DFT-LDA predicts that magnesium lead oxide (MgPb3O4) in P4mm has a V/N of 17.5 Å³ per atom.
GGA-PBE predicts that Cu2H2OS in Pm (-2.4% uniaxial strain along [010]) has a V/N of 11.8 Å³ per atom.
PBE+D3(BJ) gives NbWSSe3 in P3m1 (-1% biaxial strain in the (0001) plane) a V/N of 19.5 Å³ per atom.
DFT-LDA predicts that In2PN in P-4m2 has a V/N of 19.5 Å³ per atom.
r²SCAN gives B2 MgY in Pm-3m a V/N of 27.8 Å³ per atom. Experimentally, it has a volume of 27.65 Å³/atom (diffraction).
DFT-LDA gives titanium niobium silicide (TiNb2Si6) in C222 a V/N of 14.0 Å³ per atom.
PET-OMAD-S (machine-learned potential) predicts that strontium boride in Pm-3m (-0.8% uniaxial strain along [110]) has a V/N of 10.3 Å³ per atom.
GGA-PBEsol predicts that B2 AuCd in Pm-3m has a V/N of 18.3 Å³ per atom. As measured, it has a volume of 18.30 Å³/atom (diffraction).
SevenNet-0 (machine-learned potential) predicts that MnVAs2Br2 in Pm (at 0.5 GPa) (remark: doubtful: it relaxed to a cell whose proportions differ from the given one's by over 8%) has a V/N of 20.2 Å³ per atom.
r²SCAN+D3(BJ) gives TaWSSe3 in Pm (-1.5% uniaxial strain along [100]) a V/N of 20.5 Å³ per atom.
GGA-PBE gives Zr6Fe16GeSi6 in Fm-3m a V/N of 13.0 Å³ per atom.
GGA-PBE predicts that CdZnS2 in P-4m2 has a V/N of 23.1 Å³ per atom.
MACE-MPA-0 (machine-learned potential) gives Rb2LaLuS4 in C2/m a V/N of 28.8 Å³ per atom.
MACE-MPA-0 (machine-learned potential) predicts that hafnium vanadium hydride (HfV2H4) in I41/a (-2% biaxial strain in the (100) plane) has a V/N of 8.1 Å³ per atom.
GGA-PBEsol predicts that tetragonal perovskite potassium trifluorochromate(II) has a V/N of 14.0 Å³ per atom. Experiment gives KCrF3 (I4/mcm) a volume of 14.69 Å³/atom (diffraction).
DFT-LDA gives AlNbC2 in P63mc a V/N of 12.5 Å³ per atom.